Simulation summary

At the PBEsol level, In2AlSbAs2 (I-4m2, #119) shows an enthalpy of formation of -0.2 eV per atom. At the SevenNet-l3i5 (machine-learned potential) level, Pt2CuAl (I-4m2, #119) shows a compression modulus of 187 GPa. According to PBEsol, LiHgP (F-43m, #216) has a calculated band-gap energy of 0.0 eV. At the HSE06@PBE level, CsK3I4 (Pm-3m, #221) shows a calculated band-gap energy of 4.7 eV. According to PET-OMAD-S (machine-learned potential), ZnAl2Se4 (I-4) has an elastic tensor component C44 of 37.37 GPa, a Poisson's ratio (Hill) of 0.234, an aggregate compressional wave velocity VP of 4.187 km s⁻¹, a S-wave velocity of the polycrystalline material of 2.469 km s⁻¹ and a θD from the mean sound velocity of 284.2 K. As measured, CdCl2 (R-3m) has a band gap of 6.4 eV (single crystal, near-normal-incidence reflectance). At the HSE06@PBE level, cadmium(II) chloride (R-3m, #166) shows a calculated Eg^dir of 4.920 eV. Measurements on CO2 (Pa-3) find a volume of 14.82 Å³/atom (150 K, diffraction). At the PBEsol level, CO2 (I-42d) shows a V/N of 8 Å^3/atom. In the lab, Li2AuSn (F-43m) at ambient pressure shows a volume of 16.68 Å³/atom (diffraction). At the PBEsol level, Li2AuSn (F-43m) (at 16 GPa) shows a V/N of 14 Å^3/atom.